Q: What does RPBE give for Eu2CoAl4Si2(001) [I4/mmm, no. 139]?
A: The H adsorption energy (RPBE) is 0.36 eV.

Task: estimate the r2SCAN meta-GGA result for a neutral Ti vacancy in TiMoIr6 [Fm-3m, no. 225].
Answer: change in total supercell magnetisation on introducing a vacancy 0.00 Bohr magnetons

Task: estimate the r²SCAN+rVV10 result for CsSmSiS4 [P212121, no. 19].
Answer: rigidity modulus 14 GPa and Young's modulus 37 GPa

Task: estimate the r2SCAN meta-GGA result for cubic arsenic(III) oxide.
Answer: formation energy from the elements -1.26 eV atom⁻¹
Measurements on it find a formation enthalpy of -657.1 kJ/mol for As2O3.

Q: What does G0W0 from r²SCAN (with r²SCAN's spin-orbit coupling added) give for In4AsP3 [Amm2]?
A: The minimum vertical band gap from one-shot GW with spin-orbit coupling is 1.07 eV and the calculated Eg,dir − Eg (G0W0+SOC) is 0.00 eV.

Task: estimate the r2SCAN meta-GGA result for the (332) surface of Hf4NiGa [P4/mcc].
Answer: γ_surf 2.03 J m⁻²

Q: What does a hydrogen-like model (on r²SCAN's band mass) give for interstitial F in CuGe12Si16P3 [P1] (remark: a hydrogen-like estimate)?
A: The acceptor ionization energy ΔEA from the valence band edge is 0.03 eV and the deepest defect transition level, from the nearer of the VBM and CBM is 0.03 eV.

Q: What does r2SCAN meta-GGA give for NiInO3(121) [Pnma, no. 62]?
A: The H2 adsorption energy ΔE_ads in the molecular state from r2SCAN is -0.11 eV.

Q: What does derived from a search for surface states (r²SCAN) give for chalcopyrite copper gallium telluride [I-42d, no. 122] (remark: may differ on a face or cut of like energy)?
A: The semi-local surface gap normalised to the bulk value, Eg,surf/Eg,bulk is 100 %.

Q: What does r2SCAN meta-GGA give for Heusler Fe2TiGa(311)?
A: The O adsorption energy (r2SCAN) is -2.098 eV.

Task: estimate the r²SCAN+rVV10 result for SbBO3 [C2/c, no. 15].
Answer: magnetic moment 0.00 μB per atom

Task: estimate the r2SCAN meta-GGA result for Sc4SeS4 [C2/m, no. 12].
Answer: degree of elongation of the equilibrium particle shape 1.03, flatness of the minimum-surface-energy crystal shape 1.07, area fraction of the dominant facet family in the Wulff shape 63 %, weighted surface energy γ̄ (Wulff shape) 0.549 J m⁻², energy of formation for a particle 5 nanometres in size -2.024 eV atom⁻¹ and equilibrium crystal shape (ECS) sphericity Ψ 0.83

Q: What does r2SCAN meta-GGA give for Ti6GaSb [Amm2, no. 38]?
A: The rigidity modulus is 53 GPa and the Young's modulus is 139 GPa.

Q: What does r2SCAN meta-GGA give for CdSc2S4 thiospinel?
A: The average volume per atom is 22.3 Å³/atom.

Task: estimate the r2SCAN meta-GGA result for Bi2MgTiO6 (bismuth magnesium titanate) [R3, no. 146].
Answer: compression modulus 99 GPa

Task: estimate the HSE06 hybrid DFT result for C-type erbium disilicate.
Answer: density 5.95 g/cc and formation energy with respect to competing phases -22 meV atom⁻¹
In experiments on it, the density is 5.81 g/cm³ (type C (monoclinic), powder, X-ray density).

Q: What does r2SCAN meta-GGA give for Gd3InN(110) [Pm-3m, no. 221]?
A: The electron work function is 2.62 eV.

Task: estimate the r2SCAN meta-GGA result for the (120) surface of CaGeO3 perovskite [Pnma].
Answer: γ_surf 1.15 J m⁻²

Task: estimate the RPBE result for HfZrAg2Ga2(10-12) [P-6m2, no. 187].
Answer: N adsorption energy (RPBE) -1.90 eV

Task: estimate the r2SCAN meta-GGA result for Li5Cu2Ge2 [P-3m1, no. 164].
Answer: average volume per atom 13.8 Å³/atom

Task: estimate the r²SCAN+rVV10 result for Tl2Cu2ZrTe4 [C2/m, no. 12].
Answer: magnetic moment 0.00 μB per atom

Task: estimate the r2SCAN meta-GGA result for CuIn2PS2 [I-4m2, no. 119].
Answer: average volume per atom 22.7 Å³/atom

Q: What does r²SCAN+U give for a neutral O vacancy in HfV2O7 [Pa-3]?
A: The change in total supercell magnetisation on introducing a vacancy is 2 Bohr magnetons.

Task: estimate the the study of adsorption in HSE06+D4 (starting from r²SCAN's structures) result for chalcopyrite copper aluminum telluride(110) (remark: at this coverage).
Answer: H adsorption energy (HSE06+D4) 0.60 eV

Task: estimate the r²SCANh result for Sc15In16SbO48 [R3] (no spin).
Answer: formation energy from the elements -2.74 eV atom⁻¹

Q: What does r2SCAN meta-GGA give for the (210) surface of ScPtGa [Pnma]?
A: The H adsorption energy (r2SCAN) is -0.62 eV, the S adsorption energy (r2SCAN) is -2.29 eV and the r2SCAN-calculated ΔΔE_ads(H − S) is 1.67 eV.

Q: What does r2SCAN meta-GGA give for Sc4Al2O9 [P21/c]?
A: The formation energy from the elements is -3.59 eV atom⁻¹.

Task: estimate the HSE06 hybrid DFT result for BaSrTi2O6 [P4/mmm].
Answer: calculated VBM–CBM gap 3.29 eV
When Ba0.5Sr0.5TiO3 (alloy, Pm-3m) is measured, the optical gap is 3.2 eV (film, spin-coated at 8000 rpm on Si(100), annealed 850 C, reflectance Tauc plot).

Task: estimate the HSE06 hybrid DFT result for Cs2PbO2 [P-1, no. 2].
Answer: calculated minimum direct band gap 2.69 eV

Q: What does r2SCAN meta-GGA give for Lu8CoGe3O20 [P1, no. 1]?
A: The formation energy from the elements is -3.04 eV atom⁻¹.

Q: What does r2SCAN meta-GGA give for YTaGe [P4/nmm]?
A: The rigidity modulus is 62 GPa and the Young's modulus is 158 GPa.

Task: estimate the HSE06 fit to orders result for monoclinic CuMnO2 (transition: Néel).
Answer: Néel temperature in the mean-field approximation from a fit to HSE06 energies of magnetic configurations 160 K, Curie–Weiss temperature ΘCW from a spin-model fit to HSE06 energies of magnetic orders -179 K, magnon bandwidth from HSE06 energy mapping 21 meV and HSE06 magnon velocity vm by the energy-mapping method 8.7 km s⁻¹